compound & space group & system & functional & remark & calculated minimum direct energy gap [eV] & measured \\
\hline
HfTiS₂Se₂ & - & two-dimensional (2D) nanosheet, uniaxial strain of +1.6% parallel to the shortest primitive vector & DFT-PBE & - & 0.186 & - \\
LuAlO3 & R-3c & - & DFT-PBE & - & 4.964 & - \\
In₆Se₇ & #11 & - & HSE06@PBE & doubtful: the step to a band edge, which was taken from another method's bands, may not hold here & 0.565 & smallest direct gap 0.81 eV (20 K, microthermoreflectance) \\
CuP2 & P21/c & +0.5% biaxial strain in the (010) plane & GLLB-SC & - & 1.547 & - \\
ScGaAl₂N₄ & #6 & under +3.6% shear between [001] and [010] & PW91 & - & 3.308 & - \\
HfZr₂S₆ & #164 & under +2.25% shear between [1-100] and [11-20] & HSE06@PBE & - & 2.580 & - \\
Ga₄PAs₃ & #115 & with the lattice vectors of Al₄PAs₃ & WC & - & 0.580 & Ga4PAs3 (alloy, F-43m): band gap 1.72 eV (film, photoluminescence) \\
CuPt-ordered GaAlAs2 & R3m & +2.4% uniaxial strain along [0001] & DFT-PBE & - & 0.557 & - \\
silver carbonate (Ag₂CO₃) & #194 & - & DFT-r2SCAN & - & 1.182 & - \\
gamma-cesium lead triiodide & #62 & - & PBE0@PBE & - & 3.976 & - \\
strontium selenide (SrSe) & #225 & with the lattice vectors of SrS & GW (G0W0@PBE) & - & 3.942 & unstrained SrSe (NaCl structure, Fm-3m): smallest direct gap 4.47 eV (2 K, at X) \\
α-germanium telluride & #160 & - & DFT-PBE & - & 0.737 & - \\
GaAl₂P₂Sb & #44 & - & vdW-DF & - & 0.778 & - \\
Pb₂TeO₅ & #12 & - & PBE0@PBE & - & 3.715 & - \\
cesium hexachlorotitanate (Cs₂TiCl₆) & #225 & - & DFT-HSE06 & - & 3.638 & - \\
GaAl₂BN₄ & #25 & - & r2SCAN+rVV10 & - & 2.425 & - \\
Cs₂Zn₃N₂Se & #191 & under 4.5 GPa & rSCAN & - & 0.999 & - \\
BiSbTe₃ & #160 & - & DFT-HSE06 & - & 0.323 & - \\
WMoS₂Se₂ & #8 & +0.8% [010] uniaxial strain & GW (G0W0@PBE) & - & 1.708 & WMoS2Se2 (alloy, P63/mmc): optical gap 1.74 eV (nanostructure, UV-Vis absorbance) \\
SiGe5N8 & Pm & +1.5% uniaxial strain along [001] & WC & - & 2.383 & - \\
B20 RuGe & P213 & +2% biaxial strain in the (111) plane & DFT-HSE06 & doubtful: the step to a band edge, which was taken from another method's bands, may not hold here & 0.647 & unstrained RuGe (B20 cubic, P213): band gap 0.15 eV (ceramic, electrical resistivity) \\
Ca2In2O5 & Ima2 & +1% biaxial strain in the (001) plane, other dimensions held & DFT-PBE & - & 0.954 & - \\
In₃AlO₆ & #146 & - & WC & - & 1.584 & - \\
AlBN2 & P3m1 & at 4 GPa & DFT-PBE & - & 5.155 & - \\
Zn7S5Se2 & I-4m2 & - & SCAN & - & 2.334 & - \\
hafnium titanate (HfTiO₄) & #47 & - & LAK & - & 2.396 & - \\
GaAl₃N₄ & #215 & -3% biaxial strain in (001), no Poisson relaxation & DFT-PBEsol & - & 3.265 & Al0.75Ga0.25N (alloy, wurtzite, P63mc): band gap 5.25 eV (film, 300 K, deep-UV photoluminescence) \\
MgZnO2 & Cm & -1.2% uniaxial strain along [010] & HSE06@PBE & - & 3.599 & MgZnO2 (alloy, P63mc): band gap 4.5 eV (film) \\
1T-tin disulfide & - & +2% [1-100] uniaxial strain & GW (G0W0@PBE) & - & 2.348 & unstrained SnS2 (P-3m1): smallest direct gap 2.88 eV (optical measurement) \\
C₇Si & #156 & - & PBE0@PBE & - & 5.307 & - \\
SnSi₃CGe₃ & #8 & -2.25% (001) biaxial strain & HSE06@PBE & - & 0.643 & - \\
HfSSe & P3m1 & - & GW (G0W0@LDA) & - & 2.261 & - \\